- Ag3P11 (space group Cm), -2% biaxial strain in the (100) plane: r2SCAN atomic volume 19.8 Å3/atom; vs experiment: unstrained Ag3P11 (Cm): volume 20.31 Å³/atom (diffraction)
- Cu2CdSiS2Te2 (space group C2): r2SCAN atomic volume 23.2 Å3/atom
- trigonal Al3B3N3SbP2 (space group No. 157), +1.5% biaxial strain in the (0001) plane: SCAN atomic volume 12.6 Å3/atom
- NaGaTe2 (space group P-4m2), +0.5% biaxial strain in the (001) plane: r2SCAN atomic volume 34.3 Å3/atom
- Ir4AgCu (space group Amm2), +1.2% uniaxial strain along [010]: PBEsol atomic volume 14.1 Å3/atom
- tetragonal InNi2Al (space group No. 123): LDA atomic volume 12.9 Å3/atom
- monoclinic C4H8N2O4 (space group No. 12): r2SCAN+D3(BJ) atomic volume 9.1 Å3/atom; vs experiment: volume 9.35 Å³/atom (diffraction)
- hexagonal Ta2CoAl3 (space group No. 194): PBEsol atomic volume 14.4 Å3/atom
- MgZrS2 (space group P63/mmc): HSE06 atomic volume 17.4 Å3/atom
- H-type La2Si2O7, +0.75% uniaxial strain along [010]: PET-MAD-S 1.6 (machine-learned potential) atomic volume 13.2 Å3/atom; vs experiment: unstrained La2Si2O7 (P-1): volume 13.17 Å³/atom (diffraction)
- WTi3O8 (space group Immm): PBEsol (remark: doubtful) atomic volume 10.6 Å3/atom
- Al6MoO12 (space group R-3): r2SCAN atomic volume 9.0 Å3/atom
- tetragonal BaCaMnZn2As2O2 (space group No. 107): SevenNet-0 (machine-learned potential) atomic volume 18.9 Å3/atom
- orthorhombic ScMnGe (space group No. 62): AM05 (remark: not the ground state) atomic volume 15.8 Å3/atom
- tetragonal Ag12Bi3Sn (space group No. 123): TM atomic volume 19.3 Å3/atom
- cubic Hf4Ta4MnFe7 (space group No. 215): OFR2 atomic volume 14.4 Å3/atom
- cubic Ta (space group No. 225): EAM (force field) atomic volume 17.7 Å3/atom; vs experiment: Ta (P-421m): volume 18.41 Å³/atom (diffraction)
- tetragonal XeF4 (space group No. 87), at 4 GPa: rVV10 atomic volume 13.7 Å3/atom
- rhombohedral CoNi2Pd3 (space group No. 155): PBEsol atomic volume 12.8 Å3/atom
- monoclinic Pt7In3 (space group No. 12), -0.8% uniaxial strain along [010]: r2SCAN atomic volume 16.5 Å3/atom
- La2Li3AlSn4 (space group P-4m2): PBEsol atomic volume 22.5 Å3/atom
- tetragonal NbTaGe (space group No. 129): PBEsol atomic volume 16.9 Å3/atom
- monoclinic Ru4CoIr7 (space group No. 5), -3.6% uniaxial strain along [010]: PBEsol atomic volume 13.2 Å3/atom
- tetragonal MnCo2In3 (space group No. 123): SevenNet-0 (machine-learned potential) atomic volume 16.4 Å3/atom